First-principles data

At the DFT (PBE) level, hexagonal LaBeSi in P$\bar{6}$m2, #187 shows a largest atomic moment of 0.13 μB, a magnetisation of 0.09 T, a size of the spin polarisation at Fermi level of 46 % and a lead of parallel spins over the best other order of 11 meV per magnetic atom. At the r²SCAN+rVV10 level, NiCr2Se2S2 in C2/m shows a largest atomic moment of 2.67 μB, a magnetisation of 0.00 T and a lead of parallel spins over the best other order of -50 meV per magnetic atom. According to DFT (r2SCAN), tetragonal NaTmPb$_{2}$ in P4/mmm, #123 (remark: 4f moments left out) has a largest atomic moment of 0.13 μB, a magnetisation of 0.02 T, a size of the spin polarisation at Fermi level of 3 % and a lead of parallel spins over the best other order of 11 meV per magnetic atom. According to DFT (r2SCAN), Ta2HSe4 in R3m (remark: the magnetic order is undecided) has a largest atomic moment of 0.38 μB, a magnetisation of 0.06 T, a size of the spin polarisation at Fermi level of 39 % and a lead of parallel spins over the best other order of 0.0 meV per magnetic atom. According to r²SCAN+rVV10, tetragonal SrLaCrS$_{4}$ in I4mm, #107 has a largest atomic moment of 2.56 μB, a magnetisation of 0.00 T and a lead of parallel spins over the best other order of -49 meV per magnetic atom. At the DFT (r2SCAN) level, triclinic NiV$_{3}$S$_{6}$ in P$\bar{1}$, #2 shows a largest atomic moment of 1.49 μB, a magnetisation of 0.21 T and a size of the spin polarisation at Fermi level of 100 %. At the DFT (r2SCAN) level, trigonal Be$_{2}$PtSe$_{3}$ in P$\bar{3}$m1, #164 (remark: the magnetic order is undecided) shows a largest atomic moment of 0.36 μB, a magnetisation of 0.04 T, a size of the spin polarisation at Fermi level of 74 % and a lead of parallel spins over the best other order of 0.0 meV per magnetic atom. At the DFT (r2SCAN) level, LiFe2Co2P12 in C2/m (remark: the magnetic order is undecided) shows a largest atomic moment of 0.24 μB, a magnetisation of 0.02 T, a size of the spin polarisation at Fermi level of 60 % and a lead of parallel spins over the best other order of 1 meV per magnetic atom. According to DFT (r2SCAN), CaCoO3 in Cmcm (remark: the magnetic order is undecided) has a largest atomic moment of 0.66 μB, a magnetisation of 0.24 T, a size of the spin polarisation at Fermi level of 100 % and a lead of parallel spins over the best other order of 3 meV per magnetic atom. At the r²SCAN+rVV10 level, tetragonal CuFeS$_{2}$ in P$\bar{4}$m2, #115 shows a largest atomic moment of 3.35 μB, a magnetisation of 0.00 T and a lead of parallel spins over the best other order of -421 meV per magnetic atom. Experiment gives CuFeS2 (chalcopyrite, I-42d) an ordered moment of 3.8 μB (for Fe). According to DFT (r2SCAN), BaCo2Ge2O7 in Pnma has a largest atomic moment of 2.45 μB, a magnetisation of 0.00 T and a lead of parallel spins over the best other order of -22 meV per magnetic atom. According to DFT (r2SCAN), monoclinic MnZrN$_{2}$ in P2/c, #13 has a largest atomic moment of 4.07 μB, a magnetisation of 0.00 T and a lead of parallel spins over the best other order of -76 meV per magnetic atom. According to r²SCAN+U, tetragonal Sr$_{2}$CoSbO$_{6}$ in I4/mmm, #139 has a largest atomic moment of 2.98 μB, a magnetisation of 0.00 T and a lead of parallel spins over the best other order of -68 meV per magnetic atom. At the DFT (r2SCAN) level, cubic LuFeSn in F$\bar{4}$3m, #216 shows a largest atomic moment of 2.52 μB, a magnetisation of 0.00 T, a size of the spin polarisation at Fermi level of 0.0 % and a lead of parallel spins over the best other order of -64 meV per magnetic atom. At the r²SCAN+U level, monoclinic Li$_{3}$CoF$_{5}$ in P2$_{1}$/c, #14 (remark: the magnetic order is undecided) shows a largest atomic moment of 2.62 μB, a magnetisation of 0.00 T and a lead of parallel spins over the best other order of -1 meV per magnetic atom. At the DFT (r2SCAN) level, LiCrS2 in R3m shows a largest atomic moment of 2.74 μB, a magnetisation of 0.00 T and a lead of parallel spins over the best other order of -7 meV per magnetic atom. In experiments on LiCrS2 (P-3m1), the ordered moment is 2.26 μB (for Cr, by neutron scattering). At the DFT (r2SCAN) level, tetragonal MgFe$_{2}$Co$_{2}$Si$_{3}$ in P$\bar{4}$m2, #115 shows a largest atomic moment of 0.83 μB, a magnetisation of 0.00 T, a size of the spin polarisation at Fermi level of 0.0 % and a lead of parallel spins over the best other order of -33.6 meV per magnetic atom. At the DFT (r2SCAN) level, trigonal Ba$_{2}$N in P$\bar{3}$1m, #162 shows a largest atomic moment of 0.06 μB, a magnetisation of 0.04 T, a size of the spin polarisation at Fermi level of 99 % and a lead of parallel spins over the best other order of 192 meV per magnetic atom. According to DFT (r2SCAN), Ni2Po2Cl in P3m1 (remark: the magnetic order is undecided) has a largest atomic moment of 1.54 μB, a magnetisation of 0.07 T, a size of the spin polarisation at Fermi level of 43 % and a lead of parallel spins over the best other order of 3 meV per magnetic atom. At the DFT (r2SCAN) level, triclinic CuWO$_{4}$ shows a largest atomic moment of 0.68 μB, a magnetisation of 0.00 T and a lead of parallel spins over the best other order of -12 meV per magnetic atom. Experimentally, CuWO4 (P-1) has an ordered moment of 0.67 μB (triclinic cuproscheelite, for Cu). At the DFT (r2SCAN) level, orthorhombic TiCrSi$_{4}$ in F222, #22 shows a largest atomic moment of 1.33 μB, a magnetisation of 0.00 T, a size of the spin polarisation at Fermi level of 0.0 % and a lead of parallel spins over the best other order of -12.9 meV per magnetic atom. At the DFT (PBEsol) level, tetragonal NaFe$_{2}$As$_{2}$ in I4/mmm, #139 shows a largest atomic moment of 0.92 μB, a magnetisation of 0.00 T, a size of the spin polarisation at Fermi level of 0.0 % and a lead of parallel spins over the best other order of -17 meV per magnetic atom. At the DFT (r2SCAN) level, hexagonal Ca$_{2}$La$_{3}$Ge$_{3}$ in P6$_{3}$/mcm, #193 shows a largest atomic moment of 0.08 μB and a size of the spin polarisation at Fermi level of 48 %. According to DFT (r2SCAN), cubic Ti$_{4}$N$_{3}$ in Pm$\bar{3}$m, #221 has a largest atomic moment of 0.24 μB, a magnetisation of 0.19 T, a size of the spin polarisation at Fermi level of 19 % and a lead of parallel spins over the best other order of 6 meV per magnetic atom.